TiTaAl6 [Cmmm], +1.5% biaxial strain in the (001) plane by PW91 → density of states within about 0.2 eV of the Fermi energy 0.292 states/eV per atom
orthorhombic AlB7N8 [Pmm2, orthorhombic] by GFN1-xTB (tight binding) (remark: doubtful: it relaxed to a cell whose proportions differ from the given one's by over 8%) → calculated minimum vertical band gap 0.965 eV
orthorhombic Ga2InP2As [Imm2, orthorhombic], uniaxial strain ∥ [100]: -2.4%, transverse dimensions constant by DFT (r2SCAN) → calculated VBM–CBM gap 1.24 eV
monoclinic MoTiN2 [C2, monoclinic] by PET-OMat-S (machine-learned potential) (remark: without LO-TO splitting) → top zone-centre optical mode 603 cm^-1
orthorhombic GeSi9 [Imm2, orthorhombic], +2.25% [100]/[001] shear strain by DFT (PBEsol) (remark: doubtful: the gap is so narrow that the bands may be inverted) → hole eff. mass (directional harmonic avg.) 0.213 mₑ
SiGe [R3m] by DFT (PBEsol) → mean atomic volume 21.3 Å3/atom
Cu2ClI [P4mm] by MACE-MPA-0+D3(BJ) (machine-learned potential) → bulk modulus K 30 GPa
cubic FePb2TaSe6 [Fm-3m, cubic] by DFT (PBE) → mass density 7.373 g/cm^3, average nearest-neighbor distance 2.701 Å, unit cell dimension a 10.04 Å, average Se-site bond length (2 nearest neighbors) 2.511 Å
orthorhombic CdInGaTe4 [P222, orthorhombic] by DFT (r2SCAN) → effective mass of electrons 0.14 mₑ
β-cristobalite SiO2 [Fd-3m, cubic], +1.2% uniaxial strain parallel to [111] by non-SCC DFTB (tight binding) → strain energy Es 1.545 meV/atom, σ (uniaxial, tension positive) 2.552 GPa
orthorhombic W2MoSi6 [C222, orthorhombic], -3.6% (010) biaxial strain by HSEsol (remark: doubtful: the gap is so narrow that the bands may be crossed or inverted) → calculated VBM–CBM gap 0.13 eV
hexagonal ZnTe [P63mc, hexagonal] by DFT-LDA → calculated VBM–CBM gap 1.41 eV; vs expt.: ZnTe (P63mc): band gap = 2.3 eV (nanostructure, micro-photoluminescence of single nanowires at room temperature)
rhombohedral BAlAsBi [R3m, rhombohedral] by DFT (PBEsol) (remark: doubtful: the gap is so narrow that the bands may be inverted) → hole eff. mass (directional harmonic avg.) 0.066 mₑ
L12 Pd3Fe by DFT (PBE) → bulk modulus K 164 GPa; vs expt.: bulk modulus = 183 GPa (atomically ordered cubic (Cu3Au type), high-pressure powder neutron diffraction)
CuSn2ZnO4 [P4mm] by DFT (r2SCAN) → density of states within about 0.2 eV of the Fermi energy 0.210 states/eV per atom
tetragonal Ca2Au2Pb [P4/mbm, tetragonal], +1% uniaxial strain parallel to [110] by DFT (PBE) → mean atomic volume 25.9 Å3/atom; vs expt.: unstrained Ca2Au2Pb (P4/mbm): volume = 24.72 Å³/atom (293 K, diffraction)
trigonal TaWMo3N5 [P3m1, trigonal] by MS2 → density of states within about 0.2 eV of the Fermi energy 0.434 states/eV per atom
MoPt2-type VPt2 by DFT-LDA → mean atomic volume 13.9 Å3/atom; vs expt.: volume = 14.39 Å³/atom (diffraction)
hexagonal Zr3Al3C5 [P63/mmc, hexagonal] by DFT (PBEsol) → heat of formation -0.60 eV per atom
Cs2Ni2O3F2 [C2/m] by PBE+U → net spin moment 0.00 μB/atom
Y3Sc3InN7 [R3m], +1.5% uniaxial strain along [0001] by DFT (PBE) → average transverse strain -0.273 %
monoclinic Ge4SSe2Te [Pm, monoclinic], Pm chemical order, 22% hetero-pairs by DFT (r2SCAN) (remark: doubtful: it includes the strain energy of another functional's geometry) → ΔE relative to the Pm ordered structure (44% unlike pairs) -0.600 meV/atom
rhombohedral Mg2TiSiO6 [R3, rhombohedral], +1.6% (10-10) biaxial strain by PET-MAD-S 1.6 (machine-learned potential) → strain energy Es 5.422 meV/atom, mean biaxial stress (tension positive) 5.534 GPa
orthorhombic Zr4SiGe3 [Pmm2, orthorhombic] by DFT (r2SCAN) (remark: doubtful: it includes the strain energy of another functional's geometry) → heat of formation -0.64 eV per atom